We ran r²SCAN on NaInGe2O6 (C2/c) and found that its enthalpy of formation is -1.9 eV/atom.
When AlRh3BaP2 (P4/nmm) is calculated with PBEsol, harmonic, the minimum PBEsol ω_opt at Γ (< 0 if imaginary) is 42 cm-1, the highest zone-centre vibrational frequency in PBEsol neglecting LO–TO splitting is 391 cm-1, the lowest cell-doubling zone-boundary phonon frequency from PBEsol (imaginary frequencies given as negative) is 22 cm-1, the largest imaginary phonon frequency from PBEsol (shown as negative, 0 if none) is 0 cm-1, the maximum lattice vibrational frequency at the PBEsol level is 399 cm-1 and the average phonon wavenumber in GGA-PBEsol is 208 cm-1.
We ran HSE on AlAcF6 (R-3) and found that its theoretical band gap is 10.2 eV.
When LiSb2AsO8 (Cmmm) is calculated with r2SCAN+rVV10, the crystal density is 6.05 g/cm³, the energy relative to competing phases is 58 meV/atom and the cohesive energy is 4.35 eV/atom.
When the (0001) surface plane of AlV2C MAX phase is calculated with r2SCAN+rVV10, the specific surface energy is 2.7 J m-2.
When CaBeSi (P63/mmc) is calculated with r²SCAN, the enthalpy of formation is -0.4 eV/atom.
We ran r²SCAN on Ti5In2N4 (R-3m) and found that its magnetization M is 0.0 μB/atom.
Measurements on ThGe2 (ZrSi2 type, Cmcm) find a density of 8.66 g/cm³ (X-ray). When ThGe2 (P6/mmm) is calculated with r2SCAN+rVV10, the crystal density is 9.27 g/cm³, the energy relative to competing phases is 128 meV/atom, the cohesive energy is 5.41 eV/atom and the DOS at the Fermi level is 0.48 per eV per atom.
We ran r2SCAN+rVV10 on BaSeS (Cc) and found that its crystal density is 4.41 g/cm³, its energy relative to competing phases is 33 meV/atom and its cohesive energy is 4.31 eV/atom.
When Ta2KSe4 (P-6m2) is calculated with GGA-PBE, the magnetization M is 0.0 μB/atom.
We ran r²SCAN on SnPtSc (P-62m) and found that its crystal density is 10.17 g/cm³, its energy relative to competing phases is 36 meV/atom, its cohesive energy is 5.39 eV/atom and its DOS at the Fermi level is 0.32 per eV per atom.
In experiments on CuZn (Pm-3m), the volume is 12.77 Å³/atom (diffraction). When CuZn (P4/nmm) is calculated with r²SCAN, the V/N is 13 Å^3/atom.
We ran HSE on fourfold vacancy beside Sc and Mg in Y2O3 at Δμ(O) = −2 eV and found that its adiabatic detrapping energy of the first captured electron is 1.82 eV, its effective correlation energy U is 0.879 eV and its E_bind is 1.89 eV.
We ran r2SCAN+rVV10 on Cd3Pb2Cl2F8 (I4/mmm) and found that its crystal density is 6.88 g/cm³, its energy relative to competing phases is 13 meV/atom and its cohesive energy is 3.67 eV/atom.
We ran r²SCAN on GdNa5O4 (Pmmn) and found that its V/N is 16 Å^3/atom.
We ran an estimate of Ce³⁺'s light (PBEsol ΔSCF and a learned potential's force constants) on CaTlI3 (Pnma) and found that its estimated Ce³⁺ Stokes shift is 0.24 eV and its predicted full width at half maximum of each of the two Ce³⁺ emission sub-bands at 300 K is 188 meV.